Calculated properties

BaMgH2O2At2 (Cm, no. 8) / r2SCAN+rVV10 (remark: doubtful: it includes the strain energy of another functional's geometry) / E_f: -1.8 eV atom⁻¹
VW2CN2 (C2, no. 5), external pressure of 10 GPa / PET-OMAD-S (machine-learned potential) (remark: without LO-TO splitting) / maximum zone-center phonon frequency (no LO-TO splitting): 759 cm^-1
GaAsS4 (I-4), on the lattice of InAsS4 / r2SCAN / ⟨dNN⟩: 2.213 Å / average distance from the Ga site to its 4 nearest neighbors: 2.306 Å
FrRbSe2S2 (C2/m) / PBEsol (remark: doubtful: the cell and its end members may not have kept one structure) / mixing enthalpy with respect to C2/m FrRbSe4 and C2/m FrRbS4: 19.35 meV per atom
YNi3Cu2 (P6/mmm), +1.5% biaxial strain in the (0001) plane, other dimensions held / r2SCAN / ⟨dNN⟩: 2.507 Å / minimum first-shell coordination distance d_min of Ni: 2.433 Å / maximum first-shell bond length around nickel: 2.491 Å
LuAuSi (P6_3mc, no. 186) / MACE-MPA-0 (machine-learned potential) / volume per atom: 19 Å³ per atom; vs lab value: LuAuSi (P-6m2): volume 18.79 Å³/atom (diffraction)
Sr2MgAl (R3m, no. 160) / HSE06 / lowest optical phonon frequency at Γ (imaginary shown as negative): 80.65 cm^-1
Cs2KOI (P4/mmm, no. 123) / MACE-MPA-0 (machine-learned potential) / elastic Debye temperature θD: 158.6 K
HfVSi2O7 (C2) / HSE06 / lattice parameter along the a axis: 6.528 Å / lattice parameter b: 8.524 Å / unit cell dimension c: 4.715 Å / density: 5.149 g cm⁻³ / ⟨dNN⟩: 1.707 Å / ∠(a, c) of the conventional cell: 102.2 deg
VCuPd2 (F222, no. 22) / optB86b-vdW (remark: doubtful: it includes the strain energy of another functional's geometry) / mixing enthalpy with respect to I4/mmm VPd3 and I4/mmm VCu3: -40.39 meV per atom
SrO2 (C2/c) / HSE06 / lattice parameter along the a axis: 7.145 Å / lattice parameter b: 3.866 Å / unit cell dimension c: 7.430 Å / density: 4.372 g cm⁻³ / ⟨dNN⟩: 1.826 Å / mean nearest-neighbour (NN) distance of strontium for a coordination number of 8: 2.558 Å; vs lab value: SrO2 (tetragonal, I4/mmm): density 4.78 g/cm³ (298 K)
MgTiCuZn (F-43m, no. 216) / AM05 / volume per atom: 15 Å³ per atom
Cs4Na4Po3Te (I4mm, no. 107) / B1WC / computed bandgap energy: 2.3 eV
HfSc3Ta4Ga4 (I4mm, no. 107), -3% [100] uniaxial strain / r2SCAN (remark: without LO-TO splitting) / maximum zone-center phonon frequency (no LO-TO splitting): 264 cm^-1
Hf3C (Immm) / HSEsol / volume per atom: 18 Å³ per atom
Sr2CrNbO6 (C2/m, no. 12), +3% [010] uniaxial strain / WC (remark: not the ground state) / largest atomic spin magnetic moment: 2.637 Bohr magnetons
Ca2PtGaO6 (R-3, no. 148), external pressure of 8 GPa / r2SCAN (remark: without LO-TO splitting) / maximum zone-center phonon frequency (no LO-TO splitting): 791 cm^-1
Hf2IrSi2 (Immm, no. 71) / SevenNet-0 (machine-learned potential) / lowest optical phonon frequency at Γ (imaginary shown as negative): 75.71 cm^-1
Ru5Ni (P-6m2, no. 187), external pressure of 5 GPa / PBEsol / lowest optical phonon frequency at Γ (imaginary shown as negative): 85.48 cm^-1
ordered KMgAs0.5P0.5 (P2_1/m, no. 11), 2/2 superlattice / PET-OMAD-S (machine-learned potential) / volume per atom: 25 Å³ per atom
YSi2 (P6/mmm), +1.6% uniaxial strain along [0001] / LDA / lowest optical phonon frequency at Γ (imaginary shown as negative): 113.4 cm^-1
ordered Sc0.5Al0.5N (P3m1, no. 156), external pressure of 5 GPa / GW (G0W0 from HSE06) / computed minimum direct energy gap: 5.055 eV
MgZnSe2 (R3m) / PBEsol / static dielectric constant κ: 9
ZrWFe2 (P4/mmm, no. 123) / rMS-RPBEl / computed bandgap energy: 0.0 eV
FePtCoNi5 (P4/mmm, no. 123) / r2SCAN+rVV10 / D(E) averaged from about 0.2 eV below to about 0.2 eV above EF: 0.881 states/eV per atom / near-EF spin polarization: -67.16 % / largest atomic spin magnetic moment: 3.146 Bohr magnetons
Zr2Fe (Cmcm, no. 63) / r2SCAN (remark: doubtful) / volume per atom: 19 Å³ per atom; vs lab value: Zr2Fe (I4/mcm): volume 19.01 Å³/atom (diffraction)
BN (P-6m2, no. 187), +0.5% [0001] uniaxial strain / LDA (remark: without LO-TO splitting) / maximum zone-center phonon frequency (no LO-TO splitting): 1382 cm^-1; vs lab value: unstrained BN (hexagonal, P63/mmc): highest zone-centre phonon 1370 cm⁻¹ (Lorentz oscillator parameters from literature infrared data)
CoZn2 (P-3m1, no. 164) / r2SCAN+SOC / computed bandgap energy: 0.0 eV
ordered Hg0.4Zn0.6S0.8Se0.2 (Imm2, no. 44) / r2SCAN / E_f: -0.7 eV atom⁻¹
GaAl2BN4 (I-42m, no. 121), -2% equibiaxial strain in (001) / PET-OMAD-S (machine-learned potential) / average lattice thermal conductivity at 300 K: 80.80 W/m·K / lattice thermal conductivity perpendicular to the c axis at 300 K: 86.31 W/m·K / lattice contribution to the c-axis thermal conductivity at 300 K: 69.80 W/m·K / isotopically pure lattice thermal conductivity κ_pure at 300 K, averaged over x, y and z: 84.94 W/m·K
IrGe2 (Pnnm, no. 58) / vdW-DF-cx / D(E) averaged from about 0.4 eV below to about 0.4 eV above EF: 0.414 states/eV per atom
Si6Sn2CGe3 (Fmm2, no. 42) / HSE06 / computed bandgap energy: 0.4 eV